Calculated properties

Within LDA (VWN), Ge2Si (space group I4/mmm) is found to have a density of states within about 0.2 eV of the Fermi level of 0.438 states/eV per atom and a mean Fermi velocity of 11.46 10⁵ m/s.
Ga5BP4Sb2 (space group P3m1, #156) was studied in GGA-PBEsol, where its energy of formation equals -0.04 eV/atom.
Within HSEsol, Zr3TiS8 (space group R-3m, #166) (at 1 gigapascals) is found to have a calculated band gap of 1.02 eV.
Within SevenNet-0 (machine-learned potential), CaPdNi (space group Imma, #74) is found to have a shear modulus (Hill average) of 28.72 GPa, a Young's modulus (Hill average) of 77.76 GPa, a Poisson's ratio (Hill average) of 0.354, a longitudinal speed of sound in a polycrystal of 4.394 km/s, a transverse speed of sound in a polycrystal of 2.089 km/s and an elastic Debye temperature of 270.7 K.
Experimentally, unstrained BaAl2O4 (P6322) has a volume of 14.88 Å³/atom (diffraction). Within GGA-PBEsol, BaAl2O4 (space group P6322, #182) (+2.4% [0001] uniaxial strain) is found to have a volume of 15.0 Å³/atom.
Within GGA-PBEsol, pyrochlore Y2V2O7 is found to have a volume of 11.2 Å³/atom.
Within r2SCAN-L, Au6InSn (space group Cmmm, #65) (applied [100]–[010] shear of +2.25%) is found to have a density of states within about 0.2 eV of the Fermi level of 0.357 states/eV per atom.
When Pd2Si (P-62m) at ambient pressure is measured, the volume is 13.94 Å³/atom (diffraction). Within r2SCAN meta-GGA, Pd2Si (space group P63/mmc, #194) (at 15 gigapascals) is found to have a volume of 13.2 Å³/atom.
LaNi5 (space group P6/mmm, #191) (constrained to the PuNi5 lattice) was studied in GGA-PBEsol, where its net moment equals 0.19 μB/atom.
MgLuCu2 (space group Cmcm, #63) was studied in r2SCAN meta-GGA, where its density equals 7.352 g/cm³, its mean distance to the nearest neighbour equals 2.666 Å, its lattice constant a equals 3.537 Å, its lattice constant b equals 12.65 Å, its lattice constant c equals 6.590 Å and its shortest distance from Cu to another atom equals 2.551 Å.
Within GGA-PBEsol, Co3Ni (space group P-6m2, #187) (at 8 gigapascals) is found to have a lattice constant a of 2.427 Å, a lattice constant c of 7.865 Å, a density of 9.749 g/cm³, a mean distance to the nearest neighbour of 2.409 Å, a shortest distance from Co to its first shell of neighbours of 2.405 Å and a longest distance from Co to its first shell of neighbours of 2.427 Å.
Within MGGAC, Sc2Si4O11 (space group P-1, #2) is found to have a mean electron mass of 1.75 m_e.
B6PAs3Sb2 (space group P3m1, #156) was studied in GGA-PBEsol, where its volume equals 14.7 Å³/atom.
MgLaPd (space group C2/m, #12) (at 2 gigapascals) was studied in GGA-PBEsol, where its density of states within about 0.2 eV of the Fermi level equals 0.816 states/eV per atom.
Within mBEEF, PuTe (space group Pm-3m) is found to have a net moment of 3.00 μB/atom.
Within r2SCAN+D3(BJ), C7H7BrO4 (space group P-1, #2) is found to have a volume of 10.4 Å³/atom.
Within AM05, Au2Sn (space group Fm-3m, #225) is found to have an energy of formation of 0.00 eV/atom.
Within GGA-PBEsol, Mn2Pd4InP (space group R-3m) is found to have a net moment of 1.02 μB/atom.
Within r2SCAN meta-GGA, MoCoNi2Si5 (space group Imm2, #44) ((100) in-plane biaxial strain of -2%) is found to have a density of states within about 0.2 eV of the Fermi level of 0.481 states/eV per atom, an energy relative to the unstrained cell of 12.42 meV/atom and a mean in-plane stress, positive in tension of -7.494 GPa.
Within PET-MAD-S 1.6 (machine-learned potential), In3GaN2As2 (space group Pmm2, #25) is found to have a lowest optical phonon at the zone centre (negative if imaginary) of 62.98 cm⁻¹.
Zr2Au4Zn3 (space group C2/m, #12) was studied in GGA-PBEsol, where its calculated band gap equals 0.00 eV.
LaClAt2 (space group R3m, #160) ((0001) in-plane biaxial strain of +1%) was studied in HSE06+D3, where its calculated smallest direct gap equals 2.958 eV and its hole mass (harmonic mean over directions) equals 0.529 m_e.
NbMoTi2O8 (space group C222, #21) ((001) in-plane biaxial strain of -4.5%) was studied in GGA-PBEsol, where its calculated band gap equals 0.00 eV.
Experiment gives AgGaSe2 (I-42d) a = 5.97, c = 10.87 Å (experiment) and a density of 5.84 g/cm³ (chalcopyrite, X-ray). chalcopyrite AgGaSe2 was studied in HSE06 hybrid DFT, where its lattice constant a equals 6.020 Å, its lattice constant c equals 11.06 Å, its density equals 5.560 g/cm³, its mean distance to the nearest neighbour equals 2.484 Å, its shortest distance from Se to its first shell of neighbours equals 2.424 Å and its longest distance from Se to its first shell of neighbours equals 2.663 Å.